How well do first-principles methods describe YPt5Al2 (I4/mmm)?

Lattice constant a
- calculated, DFT (r2SCAN): 4.092 Å
- calculated, DFT-PBEsol: 4.071 Å
- expt.: 4.075 Å (polycrystal, Guinier powder X-ray diffraction)

Lattice constant c
- calculated, DFT (r2SCAN): 15.09 Å
- calculated, DFT-PBEsol: 14.99 Å
- expt.: 14.948 Å (polycrystal, Guinier powder X-ray diffraction)